We ran DFT (PBEsol) on an ultrathin sheet of Ti2N2FBr (remark: without LO-TO splitting) and found that its highest optical phonon frequency at Γ is 643 cm^-1.

We ran PET-OMat-S (machine-learned potential) on VTaO4 in Pmmm (remark: without LO-TO splitting) and found that its highest optical phonon frequency at Γ is 740 cm^-1.

We ran PBE+D3 on HgCuAgI4 in P222 (remark: without LO-TO splitting) and found that its highest optical phonon frequency at Γ is 129 cm^-1.

When ZrSnSe4 in P2/m is calculated with DFT-LDA (remark: without LO-TO splitting), the highest optical phonon frequency at Γ is 247 cm^-1.

When ReLa2O5 in P4/n is calculated with r²SCAN+D3(BJ) (remark: without LO-TO splitting), the highest optical phonon frequency at Γ is 764 cm^-1.

We ran DFT (PBEsol) on TiK2F6 in P-3m1 (strained +3% in shear between [11-20] and [1-100]) (remark: without LO-TO splitting) and found that its highest optical phonon frequency at Γ is 591 cm^-1. When unstrained TiK2F6 (trigonal, P-3m1) is measured, the highest zone-centre phonon is 614 cm⁻¹ (powder, Raman and INS).

We ran PBE+D3(BJ) on ZrCl4 in P2/c (remark: without LO-TO splitting) and found that its highest optical phonon frequency at Γ is 396 cm^-1.

When BiBaO2Cl in Cmcm is calculated with PET-MAD-S 1.6 (machine-learned potential) (remark: without LO-TO splitting), the highest optical phonon frequency at Γ is 555 cm^-1.

We ran DFT (PBE) on Pb2SSe in R-3m (remark: without LO-TO splitting) and found that its highest optical phonon frequency at Γ is 182 cm^-1.

We ran DFT (PBE) on NaI in Fm-3m (remark: without LO-TO splitting) and found that its highest optical phonon frequency at Γ is 103 cm^-1. Measurements on NaI (Fm-3m) find a highest zone-centre phonon of 115 cm⁻¹ (film, far-infrared transmission).

We ran CHGNet 0.3.0 (machine-learned potential) on Zn4CdCoO6 in R3 (remark: without LO-TO splitting) and found that its highest optical phonon frequency at Γ is 491 cm^-1.

When NiPt2CoFe4 in R3m is calculated with MACE-MPA-0 (machine-learned potential) (remark: without LO-TO splitting), the highest optical phonon frequency at Γ is 225 cm^-1.